Computed values

Task: estimate the PBEsol+SOC result for NbC (space group P-6m2) (-0.8% uniaxial strain along [0001]).
Answer: density of states N(E) averaged over approximately E_F ± 0.2 eV 0.840 states/eV per atom and ⟨v_F⟩ 3.541 10⁵ m/s

Q: What does r2SCAN give for LiLaTe2 (space group R-3m)?
A: The second-order elastic constant C13 is 18.61 GPa, the second-order elastic constant C33 is 46.40 GPa, the second-order elastic constant C44 is 12.74 GPa, the isotropic Poisson ratio (VRH) is 0.282, the v_L (polycrystal) is 3.183 km s⁻¹ and the polycrystalline transverse sound velocity is 1.754 km s⁻¹.

Q: What does MS2 give for Li5PS (space group P4/mmm)?
A: The formation enthalpy is -1.02 eV/atom.

Q: What does optB88-vdW give for Au3Ga (space group R3) (remark: doubtful: it includes the strain energy of another functional's geometry)?
A: The total energy with respect to the Immm structure is 25.03 meV atom⁻¹.

Q: What does r2SCAN give for CuGeO3 (space group R3c)?
A: The density of states N(E) averaged over approximately E_F ± 0.2 eV is 0.417 states/eV per atom, the DOS spin polarization near E_F is -100 % and the maximum atom-resolved spin moment is 0.645 μB.

Q: What does PBEsol give for ordered Cs1.5Rb0.5Se (space group I-42d)?
A: The electron effective mass is 0.32 m₀.

Task: estimate the TM result for A-type Y2O3 (space group P-3m1).
Answer: direction-averaged hole mass m_h (harmonic mean) 0.905 m₀

Task: estimate the r2SCAN+rVV10 result for CuAl2-type Cr2B.
Answer: average volume per atom 9.2 Å3/atom
In experiments on it, the volume is 9.67 Å³/atom (diffraction).

Q: What does rev-vdW-DF2 give for LaRu4Sb12 (space group Im-3)?
A: The density of states N(E) averaged over approximately E_F ± 0.4 eV is 0.587 states/eV per atom.

Q: What does r2SCAN+SOC give for NbTi2Si2C5 (space group P3m1)?
A: The calculated band gap is 0.00 eV.

Task: estimate the LDA result for C16H4Cl4N4 (space group P-1) (at 6 GPa) (remark: doubtful).
Answer: direction-averaged hole mass m_h (harmonic mean) 1.479 m₀

Task: estimate the vdW-DF-C09 result for Zn2LaBiO6 (space group R-3).
Answer: calculated lowest direct band-gap energy E_dir 1.842 eV